{"formula": "PoGa2Se4", "sg": "I4/m", "xc": "r2SCAN+D3(BJ)", "m_h* (harmonic average over directions) [mₑ]": 0.762}
{"formula": "ScCo2BSi", "sg": "I4mm", "xc": "r2SCAN+rVV10", "computed energy gap [eV]": 0.00}
{"formula": "NiSi", "sg": "Pmmn", "xc": "GGA-PBEsol", "V/N [Å³/atom]": 11.3, "experiment": "NiSi (Pnma): volume 12.15 Å³/atom (diffraction)"}
{"formula": "metacinnabar (mercury(II) sulfide)", "case": "[110]–[001] shear strain: +3.6%", "xc": "GGA-PBEsol", "lowest Γ-point phonon frequency excluding acoustic modes (imaginary reported as negative) [cm^-1]": 169.2, "average lattice thermal conductivity at 300 K [W m-1 K-1]": 1.628, "orientation-averaged phonon thermal conductivity at 300 K for isotopically pure material [W m-1 K-1]": 1.633}
{"formula": "Sr2Sc2O5", "sg": "C2/m", "xc": "SevenNet-0 (machine-learned potential)", "shear modulus (VRH average) [GPa]": 41.41, "Young's modulus E in the Hill approximation [GPa]": 105.3, "Poisson's ratio from the Hill-averaged bulk and shear moduli": 0.271, "longitudinal sound velocity v_l (polycrystalline) [km s⁻¹]": 5.614, "transverse acoustic velocity v_T in polycrystalline form [km s⁻¹]": 3.146, "θ_D from the mean sound velocity [K]": 420.7}
{"formula": "HfNbV4", "sg": "F-43m", "xc": "PET-OMat-S (machine-learned potential)", "formation energy [eV atom⁻¹]": -0.02}
{"formula": "manganese tungsten oxide", "sg": "P-1", "xc": "GGA-PBEsol", "remark": "not the ground state; doubtful: it relaxed to a cell whose proportions differ from the given one's by over 8%", "lowest Γ-point phonon frequency excluding acoustic modes (imaginary reported as negative) [cm^-1]": 92.11}
{"formula": "Sc2CuAl", "sg": "Amm2", "xc": "HSE", "computed energy gap [eV]": 0.00}
{"formula": "Zn2In2O5", "sg": "R3m", "xc": "DFT-LDA", "V/N [Å³/atom]": 12.6}
{"formula": "Li3GaP2O8", "sg": "C2/m", "xc": "DFT-LDA", "electron effective mass [mₑ]": 0.64}
{"formula": "Al5As2Sb3", "sg": "Imm2", "xc": "MVS", "computed min. direct gap [eV]": 1.605}
{"formula": "HfZrSnS6", "sg": "R3", "case": "at 1 GPa", "xc": "r2SCAN+D3(BJ)", "relative volume variation [%]": -3.082}
{"formula": "Zr2GaC", "sg": "P6_3/mmc", "xc": "r2SCAN+rVV10", "formation energy [eV atom⁻¹]": -0.87}
{"formula": "Li2PdIn", "sg": "F-43m", "xc": "r²SCAN", "formation energy [eV atom⁻¹]": -0.52}
{"formula": "B2NP", "sg": "P3m1", "case": "(10-10) in-plane biaxial strain of +3%, no out-of-plane cell relaxation", "xc": "rSCAN", "computed min. direct gap [eV]": 0.685}
{"formula": "InGaS2", "sg": "C2/c", "xc": "r²SCAN", "transverse acoustic velocity v_T in polycrystalline form [km s⁻¹]": 1.571, "θ_D from the mean sound velocity [K]": 178.9}
{"formula": "Sr3W2O9", "sg": "R-3m", "xc": "r²SCAN", "electron effective mass [mₑ]": 0.79}
{"formula": "La2CuBiS5", "sg": "Ima2", "xc": "HISS", "computed min. direct gap [eV]": 2.795, "m_h* (harmonic average over directions) [mₑ]": 1.566}
{"formula": "LuScAs2O8", "sg": "I-4m2", "case": "[001]–[100] shear strain: +4.5%", "xc": "r²SCAN", "remark": "without LO-TO splitting", "top zone-centre optical mode [cm^-1]": 923}
{"formula": "scandium oxide bromide", "sg": "C2/m", "xc": "rVV10", "V/N [Å³/atom]": 20.0, "experiment": "ScOBr (Pmmn): volume 20.36 Å³/atom (293 K, diffraction)"}
{"formula": "ZrNbGe2O8", "sg": "Immm", "case": "at a pressure of 5 GPa", "xc": "HSE", "lowest Γ-point phonon frequency excluding acoustic modes (imaginary reported as negative) [cm^-1]": 142.3}
{"formula": "K2PbHfTe4", "sg": "P2/m", "case": "at 0.5 GPa", "xc": "HSE", "remark": "without LO-TO splitting", "top zone-centre optical mode [cm^-1]": 150}
{"formula": "ScSF", "sg": "Pnma", "xc": "PET-OMat-S+D3(BJ) (machine-learned potential)", "average lattice thermal conductivity at 300 K [W m-1 K-1]": 5.448, "orientation-averaged phonon thermal conductivity at 300 K for isotopically pure material [W m-1 K-1]": 5.455}
{"formula": "Rb2HgSe", "sg": "Fm-3m", "xc": "r²SCAN", "m_h* (harmonic average over directions) [mₑ]": 0.821}
{"formula": "B3PAsSb", "sg": "Cm", "xc": "r²SCAN", "formation energy [eV atom⁻¹]": -0.03}
{"formula": "Ag6As2O6SeS", "sg": "R3", "xc": "r²SCAN", "computed energy gap [eV]": 0.85}
{"formula": "Hf2MoIn", "sg": "P4/mmm", "case": "at a pressure of 4 GPa", "xc": "PET-OMat-S (machine-learned potential)", "V/N [Å³/atom]": 19.6}
{"formula": "Bi3AsTe6", "sg": "R3m", "xc": "evGW0@r2SCAN", "computed energy gap [eV]": 0.59}
{"formula": "PbGeSi8", "sg": "R3m", "xc": "HSE", "electronic density of states near the Fermi level (within about 0.2 eV) [states/eV per atom]": 0.067}
{"formula": "ScPdSn", "sg": "F-43m", "xc": "rev-vdW-DF2", "bulk elastic modulus [GPa]": 99}
{"formula": "Pb3S2Se", "sg": "Immm", "xc": "HSE", "computed energy gap [eV]": 0.65}
{"formula": "TlPbTeI", "sg": "R3m", "xc": "GGA-PBEsol", "m_h* (harmonic average over directions) [mₑ]": 0.266, "shear modulus (VRH average) [GPa]": 10.79, "Young's modulus E in the Hill approximation [GPa]": 28.48, "elastic stiffness constant C11 [GPa]": 36.67, "elastic stiffness constant C12 [GPa]": 18.75}